Sr4Be6AlSi (No. 187) | r2SCAN+rVV10 | shear modulus: 24 GPa | Young's modulus: 61 GPa
BeB2C4 (No. 8) | G0W0 from r2SCAN, with spin-orbit coupling where it matters, at 300 K | density-of-states mass of the electrons by G0W0: 0.41 mₑ
RbInIBr (Pnma) | HSE06+D3 | computed band gap: 1.47 eV
cation-ordered wurtzite Zn3WN4 | HSE06 | computed least direct gap: 4.04 eV | computed band gap with spin-orbit coupling: 3.83 eV | density: 7.36 g/cm³ | energy above competing phases: -126 meV/atom; vs experiment: band gap 4.0 eV (powder, diffuse reflectance)
TlLuO2 (No. 166) | HSE06 | computed band gap: 1.93 eV
ScRh2In (No. 123), (111) facet | r²SCAN | surface energy: 1.58 J/m2
BaCu2O4 (No. 88), temperature: 900, bands: hse06, carriers: electrons, doping: 19 | phonons at Γ and the response to a field (r2SCAN) | static permittivity, as AMSET was given it: 12.7 | polar phonon's effective energy: 30 meV
Nb5TlPb2Te2 (P4/mmm) | r2SCAN+rVV10 | shear modulus: 18 GPa | Young's modulus: 48 GPa